Calculated properties

Calculations on rhombohedral Co$_2$Pt$_3$ (R-3m) (on the lattice of Ir2Pt3) with r2SCAN yield a net moment of 0.97 μB per atom.
With PBEsol, we obtain for tetragonal Fe$_2$Rh$_8$Zn$_2$SnPb$_3$ (I4/mmm) a net moment of 0.49 μB per atom.
With HSEsol, we obtain for orthorhombic iron distannide (FeSn$_2$) (Fddd) a net moment of 0.82 μB per atom.
Calculations on tetragonal ScMnC$_2$ (P4/nmm) with HSE06 yield a net moment of 0.85 μB per atom.
With HSE06, we obtain for Fe9Al2In (P-3m1) a net moment of 2.15 μB per atom.
Calculations on tetragonal Mn$_2$GeAl (P4/mmm) with LDA yield a net moment of 0.66 μB per atom.
With HSE06, we obtain for triclinic CuGe$_2$O$_5$ (P-1) (on the lattice of CdGe2O5) a net moment of 0.12 μB per atom.
With PBEsol, we obtain for MnPtBi2O8 (Cmmm) a net moment of 0.24 μB per atom.
Calculations on tetragonal Co$_2$AuSn (P4/mmm) (-1% biaxial strain in the (100) plane) with PBEsol+SOC yield a net moment of 0.30 μB per atom.
With PBEsol, we obtain for rhombohedral MgCr$_3$VTe$_8$ (R3m) a net moment of 0.70 μB per atom.
With LDA, we obtain for rhombohedral USn (R-3m) a net moment of 0.86 μB per atom.
Calculations on NbMo2CrN2 (P4mm) (+1% biaxial strain in the (001) plane) with PBEsol yield a net moment of 0.31 μB per atom.
With HSE06, we obtain for cubic strontium ferrate(IV) (+2% biaxial strain in the (111) plane, other dimensions held) a net moment of 0.80 μB per atom. In experiments on unstrained SrFeO3 (Pm-3m), the saturation moment per atom is 0.7 μB (in a saturating field, 4 K, pulsed-field magnetization along [111]).
With HSE06, we obtain for rhombohedral VMoF$_6$ (R-3) a net moment of 0.62 μB per atom.
With HISS, we obtain for tetragonal UAg$_2$Si$_2$ (I4/mmm) a net moment of 0.00 μB per atom.
Calculations on rhombohedral RuCo$_3$Ni$_3$ (R3m) (+1.5% biaxial strain in the (0001) plane) with PBEsol yield a net moment of 0.89 μB per atom.
With PBEsol, we obtain for tetragonal Hf$_3$NbCu$_4$ (P4/mmm) (remark: doubtful) a net moment of 0.04 μB per atom.
Calculations on tetragonal MoMn$_2$Al$_5$ (I4/mmm) (-4.5% uniaxial strain along [100], other dimensions held) with HSE06 yield a net moment of 0.84 μB per atom.
Calculations on orthorhombic Fe$_2$PdNi$_5$ (Pbam) (+0.5% biaxial strain in the (001) plane) with N12 yield a net moment of 1.12 μB per atom.
Calculations on Co4PdSi5 (P4/m) with r2SCAN yield a net moment of 0.20 μB per atom.
Calculations on orthorhombic MgMn$_2$SeTe$_2$ (Immm) with WC (remark: not the ground state) yield a net moment of 1.61 μB per atom.
Calculations on cubic VCrMnGe (F-43m) (-3.6% uniaxial strain along [110]) with r2SCAN (remark: doubtful) yield a net moment of 0.50 μB per atom.
With r2SCAN, we obtain for rhombohedral Fe$_5$CoNi (R3m) (+3% biaxial strain in the (10-10) plane) a net moment of 2.24 μB per atom.
With HSE06, we obtain for tetragonal Fe$_2$RhCo$_2$NiGa$_2$ (P-4m2) a net moment of 1.38 μB per atom.